{"formula": "CoCu₃Ni₄", "sg": "P2/m", "case": "-1% biaxial strain in the (001) plane", "xc": "EAM (force field)", "energy difference ΔE with respect to the unstrained lattice [meV atom⁻¹]": 2.588, "avg. in-plane stress (+ = tension) [GPa]": -3.775}
{"formula": "Cs₄MoS₄", "sg": "P4̄3m", "xc": "MACE-MPA-0 (machine-learned potential)", "remark": "without LO-TO splitting", "highest phonon wavenumber at q = 0 (without LO–TO splitting) [cm⁻¹]": 318}
{"formula": "MnPtAl", "sg": "P63/mmc", "xc": "LAK", "enthalpy of formation [eV/atom]": -0.86}
{"formula": "Ta3Nb4Co6", "sg": "R-3m", "xc": "PET-OMat-S (machine-learned potential)", "atomic volume [Å³ per atom]": 14.4}
{"formula": "KAgCl3", "sg": "C2/c", "xc": "vdW-DF-C09", "remark": "doubtful: it relaxed to a cell whose proportions differ from the given one's by over 8%", "calculated energy band gap [eV]": 0.00}
{"formula": "C₁₀H₄N₂S₂", "sg": "P2₁/c", "case": "+3% biaxial strain in the (010) plane, other dimensions held", "xc": "r2SCAN+D3(BJ)", "hole effective mass (harmonic mean over directions) [m0]": 3.047}
{"formula": "BaCoO2", "sg": "Cmme", "case": "+1.5% biaxial strain in the (010) plane", "lab value": "unstrained BaCoO2 (P3121): volume = 16.62 Å³/atom (diffraction)", "xc": "rigid-ion Morse (force field)", "atomic volume [Å³ per atom]": 15.6}
{"formula": "MgSc2Ir", "sg": "P4/mmm", "case": "+0.5% biaxial strain in the (110) plane", "xc": "HSE06", "calculated energy band gap [eV]": 0.00}
{"formula": "S₃Se₂TeZr₃", "sg": "P3m1", "case": "on the lattice of Ti3S3Se2Te", "xc": "optPBE-vdW", "density of states within about 0.2 eV of the Fermi energy [states/eV per atom]": 0.602}
{"formula": "Ni3B2", "sg": "Immm", "case": "+2% uniaxial strain along [001]", "xc": "HSE06", "density of states within about 0.2 eV of the Fermi energy [states/eV per atom]": 0.204}
{"formula": "Au₂S₂SeSn", "sg": "Cmc2₁", "xc": "PBEsol", "remark": "doubtful", "lattice constant a [angstrom]": 11.60}
{"formula": "GeOs₄P₃Sr₂", "sg": "Amm2", "case": "at 12 GPa", "xc": "HSE06", "density of states within about 0.2 eV of the Fermi energy [states/eV per atom]": 0.244}